[DFT-PBEsol] TlHBr2 (No. 140): bulk modulus B = 18 GPa
[WC] Pt7Cu (Fm-3m): average volume per atom = 14.7 Å³ per atom [measured: volume 14.77 Å³/atom (diffraction)]
[rev-vdW-DF2] TiGeO4 (No. 119), -1.2% biaxial strain in the (001) plane: average volume per atom = 11.2 Å³ per atom
[PET-OMAD-S (machine-learned potential)] RbCdInBr6 (No. 149): bulk modulus B = 11 GPa
[DFT-PBEsol] CaGeF4 (Amm2): static ε_r = 17.5
[HSE12+SOC] GaOF (No. 160), at 6 GPa: computed VBM–CBM gap = 6.15 eV
[PET-MAD-S 1.6+D3(BJ) (machine-learned potential)] ScHAt2 (No. 194), on the lattice of YHAt2 (remark: without LO-TO splitting): highest optical phonon frequency at Γ = 838 cm^-1
[SOGGA] BaRuIn3 (No. 221): Poisson's ratio (Hill) = 0.292, longitudinal wave velocity of the polycrystalline aggregate = 4.025 km s⁻¹, transverse sound velocity v_t of the polycrystalline aggregate = 2.183 km s⁻¹, θ_D^el = 242.0 K
[DFT-HSE06] AlNbO4 (No. 216): average volume per atom = 23.4 Å³ per atom
[MACE-MPA-0 (machine-learned potential)] Ca2Pd3Ag (No. 166): second-order elastic constant C44 = 27.94 GPa, Poisson's ratio (Hill) = 0.301, longitudinal wave velocity of the polycrystalline aggregate = 4.154 km s⁻¹, transverse sound velocity v_t of the polycrystalline aggregate = 2.215 km s⁻¹, θ_D^el = 271.1 K
[DFT-HSE06] Ca4AsSeSCl (No. 119), -0.5% uniaxial strain along [100]: computed VBM–CBM gap = 2.25 eV
[r2SCAN+D3(BJ)] ZnBiI (No. 63), on the lattice of ZnSbI (remark: without LO-TO splitting): highest optical phonon frequency at Γ = 207 cm^-1
[DFT-HSE06] Ti3Al2 (No. 166) (remark: doubtful): density of states within about 0.2 eV of the Fermi energy = 0.309 states/eV per atom, spin polarization around the Fermi energy = -25.98 %, highest spin magnetic moment among all atomic sites = 0.886 Bohr magnetons
[DFT-PBEsol] Ta3Au (No. 65): λ_ep = 0.495, electron mean free path at room temperature = 5.739 nm
[DFT-r2SCAN] TiMoCu (No. 129), +1.5% biaxial strain in the (100) plane: density of states within about 0.2 eV of the Fermi energy = 0.494 states/eV per atom, ħω_p (directional average) = 4.497 eV, (ρλ)_avg over directions = 12.01 10⁻¹⁶ Ω m², total energy per atom referenced to zero strain = 6.637 meV per atom, mean in-plane stress (negative in compression) = 4.644 GPa
[DFT (LDA)] RuCoNiAl3 (No. 99), -2% biaxial strain in the (001) plane: density of states within about 0.2 eV of the Fermi energy = 0.404 states/eV per atom, total energy per atom referenced to zero strain = 10.79 meV per atom, mean in-plane stress (negative in compression) = -7.444 GPa
[DFT-PBEsol] BaCaCu2P2 (No. 164): second-order elastic constant C33 = 97.17 GPa, second-order elastic constant C44 = 44.84 GPa, Poisson's ratio (Hill) = 0.239, longitudinal wave velocity of the polycrystalline aggregate = 5.188 km s⁻¹, transverse sound velocity v_t of the polycrystalline aggregate = 3.040 km s⁻¹, θ_D^el = 369.4 K
[DFT-HSE06] In3Se2S2 (No. 12): density of states within about 0.4 eV of the Fermi energy = 0.179 states/eV per atom
[DFT-r2SCAN] Cs6OS2 (P-3m1) (remark: without LO-TO splitting): highest optical phonon frequency at Γ = 241 cm^-1
[BLYP] CaPtLi2 (No. 123): density of states within about 0.2 eV of the Fermi energy = 0.321 states/eV per atom, ħω_p (directional average) = 4.023 eV, in-plane Drude plasma frequency = 3.653 eV, Drude ħω_p (c-axis component) = 4.676 eV, (ρλ)_avg over directions = 20.95 10⁻¹⁶ Ω m², basal-plane ρλ = 27.11 10⁻¹⁶ Ω m²
[r2SCAN+SOC] Ga3AlN3P (No. 160), +1% biaxial strain in the (0001) plane: computed VBM–CBM gap = 0.50 eV
[DFT-PBEsol] Ta2MoSi2 (No. 127): enthalpy of formation = -0.54 eV per atom
[r2SCAN+D3(BJ)] rhombohedral As2Te3, -0.8% biaxial strain in the (0001) plane: total energy per atom referenced to zero strain = 1.082 meV per atom, mean in-plane stress (negative in compression) = -0.785 GPa
[DFT-HSE06] Ga2AlN2As (P3m1): average volume per atom = 14.3 Å³ per atom